DFT-PBEsol predicts that ScGa2AlO6 (space group R3) has a density of 5.149 g/cm³, a mean distance to the nearest neighbour of 1.926 Å, a lattice constant a of 5.025 Å, a lattice constant c of 13.60 Å and a mean distance from the Sc site to its 6 nearest neighbours of 2.105 Å.
DFT-r2SCAN predicts that TiCr2 (space group P6_3/mmc) (on the lattice of HfCr2) has a density of states within about 0.4 eV of the Fermi level of 0.769 states/eV per atom.
DFT-PBE gives Zr4Al3 (space group P6/mmm) (+2.4% biaxial strain in the (0001) plane) a calculated band gap of 0.0 eV. When unstrained Zr4Al3 (P6/mmm) is measured, the band gap is 0 eV (metallic, no gap).
DFT-PBE gives FeZrO3 (space group R3c) a volume of 12 Å³/atom.
DFT-PBE predicts that CaFe2ZrO6 (space group R3) (remark: doubtful) has a hole mass (harmonic mean over directions) of 1.153 m_e.
DFT-r2SCAN predicts that ordered Sc0.25In0.75N (space group Pm) has a hole mass (harmonic mean over directions) of 0.377 m_e.
DFT-PBEsol gives WSi3O8 (space group C2) (-1% uniaxial strain along [001]) an energy relative to the unstrained cell of 0.506 meV/atom and a uniaxial stress, positive in tension of -0.693 GPa.
SevenNet-0 (machine-learned potential) gives LiMn6In3Sb3 (space group P-6m2) an elastic constant C44 of 30.82 GPa.
DFT-PBE gives AlGa3AsP3 (space group R3m) a hole mass (harmonic mean over directions) of 0.203 m_e.
DFT-r2SCAN gives VNbCN (space group P3m1) (-1.5% biaxial strain in the (0001) plane) a volume of 10 Å³/atom.
DFT (LDA) predicts that MnSe (space group Pmc2_1) has a lattice constant a of 3.947 Å, a lattice constant b of 6.601 Å, a lattice constant c of 6.610 Å, a density of 5.164 g/cm³, a mean distance to the nearest neighbour of 2.399 Å and a shortest distance from Se to its first shell of neighbours of 2.399 Å. In experiments on MnSe (Fm-3m), the density is 5.55 g/cm³ (288 K).
DFT-PBEsol gives YScTa2O8 (space group P2) (+0.5% biaxial strain in the (001) plane) a longest distance from Sc to its first shell of neighbours of 2.201 Å and a strain normal to the (001) plane of -0.363 %.
PET-OMAD-S (machine-learned potential) gives Pd3Cu (space group Cmmm) (+1.6% biaxial strain in the (001) plane) a volume of 14 Å³/atom.
DFT-r2SCAN gives Li2CO3 (space group C2/m) a volume of 9 Å³/atom. As measured, Li2CO3 (C2/c) has a volume of 9.88 Å³/atom (diffraction).
DFT-PBEsol gives VMoC (space group I-4m2) a density of states within about 0.2 eV of the Fermi level of 0.704 states/eV per atom.
Stillinger-Weber (force field) gives Cd5HgZn2Se8 (space group P3m1) (+1% uniaxial strain along [0001]) a volume of 27 Å³/atom.